Crystal, Symmetry, Case, Theory, Remark, Result, lab value
Cr₅B₃, "I4/mcm, tetragonal", -, BEEF-vdW, -, lattice constant a 5.441 Å; lattice constant c 9.956 Å, a = 5.46 Å (Cr5B3 type)
alpha-Bi₂Mo₃O₁₂, -, on the r2SCAN structure, mBJ, -, calculated band gap 3.13 eV, band gap 2.88 eV
Nd10OSe14, I41/acd, -, r2SCAN0, -, formation energy -2.48 eV per atom, -
Tl3PS4, Pnma, -, PBE0, -, formation energy -0.49 eV per atom, -
monazite SmPO₄, -, -, RPBE, -, formation energy -2.79 eV per atom, "formation enthalpy -1966 kJ/mol, or -3.396 eV/atom (monazite, powder, 298.15 K, high temperature drop solution calorimetry)"
CoFe₂O₄, "Imma, orthorhombic", -, B3LYP, -, calculated band gap 2.08 eV, -
scheelite ZrGeO₄, -, -, rVV10, -, elastic constant C33 286 GPa; elastic constant C44 69.8 GPa; elastic constant C66 95.8 GPa, -
rock-salt VO, Fm-3m, -, "BEEF-vdW, with its ensemble's spread", -, formation energy -1.73 eV per atom, formation enthalpy -2.2333 eV/atom (298 K)
GdPd₃, "Pm3̄m, cubic", -, PBE+D3, -, spin moment of Gd 6.93 μB, -
Heusler Pd₂HfIn, -, -, HSE06, -, volume 17.6 Å³ per atom, -
K₂CuNbS₄, "Fddd, orthorhombic", on the r2SCAN+rVV10 structure, LC-ωPBE, -, calculated band gap 7.85 eV, -
celestine (SrSO₄), -, -, revPBE, -, formation energy -2.03 eV per atom, formation enthalpy -1450 kJ/mol (at 298 K)
MnPSe₃, "R3̄, rhombohedral", -, PBE+D3, D3 may have made this false, spin moment of Mn 4.12 μB, "ordered moment 4.67 μB (for Mn, give or take 0.15, at 15 K, by neutron total scattering, on a powder)"
SrMgSnSe₄, "Fdd2, orthorhombic", -, PBE+D3, -, formation energy -1.10 eV per atom, -
ThOTe, P4/nmm, -, SCAN, -, formation energy -2.83 eV per atom, -
hexagonal La2O3, P-3m1, -, B3LYP, -, isotropic shear modulus 36.4 GPa; isotropic Young's modulus 99.0 GPa; isotropic Poisson's ratio 0.359; elastic constant C11 202 GPa; elastic constant C12 118 GPa; elastic constant C13 77.5 GPa, -
brucite Mg(OH)2, P-3m1, -, PBE, without LO-TO splitting, highest zone-center phonon 3734 cm⁻¹, "highest zone-centre phonon 3698 cm⁻¹ (brucite, A2u O-H stretch, IR-active)"
AlB2-type YB₂, -, -, r2SCAN, -, volume 12.2 Å³ per atom, volume 11.98 Å³/atom (diffraction)
pyrite-type OsSe₂, -, -, PBE0, -, calculated band gap 1.43 eV, -
CeRhAs, "Pnma, orthorhombic", -, optB88-vdW, -, formation energy -1.14 eV per atom, -
cubic Tl₂O₃, -, -, r2SCAN+D4, -, formation energy -0.83 eV per atom, formation enthalpy -390.6 kJ/mol (298 K)
CsCl-type PdIn, -, -, PBEsol, -, formation energy -0.53 eV per atom, "formation enthalpy -122.8 kJ/mol, or -0.6364 eV/atom (powder, 320 K, liquid-tin solution calorimetry)"
tetragonal FeTe, -, -, revPBE, -, volume 36.1 Å³ per atom, FeTe (P63/mmc): volume 17.67 Å³/atom (diffraction)
NiCO3, R-3c, -, revTPSS, -, formation energy -1.11 eV per atom, "formation enthalpy -689 kJ/mol (rhomb, 298 K)"